DFT results

With mBEEF, we obtain for MoPd3Si5 in P3m1 an atomic volume of 16 Å3/atom.
With PBEsol+D3, we obtain for O in P42/mnm an atomic volume of 20 Å3/atom.
With HSE06, we obtain for LiLa2TaO6 in P21/c an atomic volume of 13 Å3/atom.
Calculations on Pd5Mn in Cmmm with PET-OMat-S (machine-learned potential) yield an atomic volume of 15 Å3/atom.
In the lab, unstrained Pt (Fm-3m) shows a volume of 15.09 Å³/atom (diffraction). Calculations on Pt in Fm-3m (-1.2% uniaxial strain along [001]) with BLYP yield an atomic volume of 17 Å3/atom.
Calculations on TiWAlC in P-6m2 (-1% uniaxial strain along [1-100]) with PET-MAD-S 1.6 (machine-learned potential) yield an atomic volume of 13 Å3/atom.
Calculations on KCs3I4 in Cmmm with HSE06 yield an atomic volume of 56 Å3/atom.
With MACE-MPA-0 (machine-learned potential), we obtain for Pb2HgZnSe4 in Pmmm an atomic volume of 26 Å3/atom.
When C6H2F4 (P21/c) is measured, the volume is 11.81 Å³/atom (173 K, diffraction). With LDA, we obtain for C6H2F4 in P21/c an atomic volume of 10 Å3/atom.
Calculations on Pb7STe6 in R-3m with r²SCAN yield an atomic volume of 34 Å3/atom.
Measurements on SiC (R3m) find a volume of 10.33 Å³/atom (diffraction). Calculations on SiC in P-4m2 with GFN1-xTB (tight binding) yield an atomic volume of 11 Å3/atom.
Calculations on MnPtAg2 in P4/mmm (at 2.5 GPa) with r²SCAN yield an atomic volume of 16 Å3/atom.